Calculations on cubic NpAs (Fm-3m, cubic) with DFT (PBEsol) yield a lattice constant a of 5.721 Å. Experiment gives it a = 5.822 Å (diffraction).

Calculations on orthorhombic TaScLa2O7 (Imma, orthorhombic) with r2SCAN meta-GGA yield a lattice constant a of 7.511 Å, a unit cell dimension b of 7.590 Å and a c-axis lattice parameter of 10.67 Å.

Calculations on tetragonal BiSc2O (P4/nmm, tetragonal) with r2SCAN meta-GGA yield a lattice constant a of 4.223 Å and a c-axis lattice parameter of 8.411 Å.

Calculations on triclinic Sn3Si4C3 (P1, triclinic) with r2SCAN meta-GGA yield a lattice constant a of 3.284 Å, a unit cell dimension b of 5.078 Å and a c-axis lattice parameter of 10.29 Å.

Calculations on tetragonal Nb2Ta3Hf2C7 (I4mm, tetragonal) with r2SCAN meta-GGA yield a lattice constant a of 3.193 Å and a c-axis lattice parameter of 31.60 Å.

With r2SCAN meta-GGA, we obtain for trigonal In3Rh2La3 (P31m, trigonal) a lattice constant a of 7.708 Å and a c-axis lattice parameter of 3.993 Å.

With r2SCAN meta-GGA, we obtain for Zn3Al2Si3N8 (Pm) a lattice constant a of 5.443 Å, a unit cell dimension b of 3.062 Å and a c-axis lattice parameter of 10.20 Å.

Calculations on triclinic Sn4AgAu (P1, triclinic) with DFT (PBEsol) yield a lattice constant a of 9.010 Å, a unit cell dimension b of 9.476 Å and a c-axis lattice parameter of 9.411 Å.

With r2SCAN meta-GGA, we obtain for tetragonal SnRh2Ti (I4/mmm, tetragonal) a lattice constant a of 4.120 Å and a c-axis lattice parameter of 7.311 Å.

Calculations on orthorhombic Mo5VTi2N4 (Pmm2, orthorhombic) with r2SCAN meta-GGA yield a lattice constant a of 4.192 Å, a unit cell dimension b of 4.236 Å and a c-axis lattice parameter of 7.955 Å.

Calculations on a Zn-on-Al substitution in hexagonal AlHf3N2 (P63/mmc, hexagonal) (1 in 8) with r2SCAN meta-GGA yield a lattice constant a of 3.174 Å, a c-axis lattice parameter of 19.59 Å, an average nearest-neighbor distance at the 12-coordinate dopant site of 3.039 Å and a ΔV/V (per-atom volumes) of 0.014 %.

With r2SCAN meta-GGA, we obtain for tetragonal TaTi2ZrGe2 (P4mm, tetragonal) a lattice constant a of 3.722 Å and a c-axis lattice parameter of 7.390 Å.